Computed values

1. rhombohedral ordered Ga0.4Al0.6As [R3m]: r²SCAN atomic volume 22.8 Å^3/atom
2. β′-NbRu: GGA-PBEsol atomic volume 15.4 Å^3/atom; vs expt.: volume = 15.21 Å³/atom (diffraction)
3. rhombohedral gallia [R3m]: GGA-PBEsol atomic volume 10.3 Å^3/atom; vs expt.: Ga2O3 (C2/m): volume = 10.44 Å³/atom (273 K, diffraction)
4. cubic calcium fluoride [Fm-3m]: GGA-PBEsol atomic volume 13.3 Å^3/atom; vs expt.: volume = 13.59 Å³/atom (diffraction)
5. Ba3SnTi2O9 [P4/mmm]: GGA-PBEsol atomic volume 13.0 Å^3/atom
6. antiperovskite La3AlC, (001)-plane biaxial strain: -3%: PBE+D3(BJ) atomic volume 26.5 Å^3/atom
7. orthorhombic NaLiMg2F6 [Amm2]: PBEsol+D3 atomic volume 10.4 Å^3/atom
8. monoclinic ordered Ta0.5Nb0.5C [Cm], uniaxial strain ∥ [001]: -0.5%: PET-OMat-S (machine-learned potential) atomic volume 11.3 Å^3/atom
9. Sb2Te3 [Immm]: PET-MAD-S 1.6 (machine-learned potential) atomic volume 31.9 Å^3/atom; vs expt.: Sb2Te3 (R-3m): volume = 31.97 Å³/atom (302 K, diffraction)
10. FeB-type hafnium monosilicide: GGA-PBE atomic volume 17.2 Å^3/atom; vs expt.: volume = 16.97 Å³/atom (diffraction)
11. cubic aluminum antimonide [F-43m]: PET-MAD-S 1.6+D3(BJ) (machine-learned potential) atomic volume 29.1 Å^3/atom; vs expt.: volume = 28.86 Å³/atom (diffraction)
12. RhCuAl4 [I422], -1% uniaxial strain along [001]: PET-OMAD-S (machine-learned potential) atomic volume 14.8 Å^3/atom
13. Sn4S2SeTe [Pmmm]: GGA-PBE atomic volume 27.8 Å^3/atom
14. alpha-germanium monotelluride: GGA-PBEsol atomic volume 26.0 Å^3/atom; vs expt.: GeTe (Fm-3m): volume = 27.27 Å³/atom (diffraction)
15. trigonal CSi3 [P3m1]: PET-OMAD-S (machine-learned potential) atomic volume 14.5 Å^3/atom
16. molybdenite (molybdenum(IV) sulfide) [P63/mmc], at 1 gigapascals: rev-vdW-DF2 atomic volume 17.5 Å^3/atom; vs expt.: MoS2 (P63/mmc) at ambient pressure: volume = 17.73 Å³/atom (diffraction)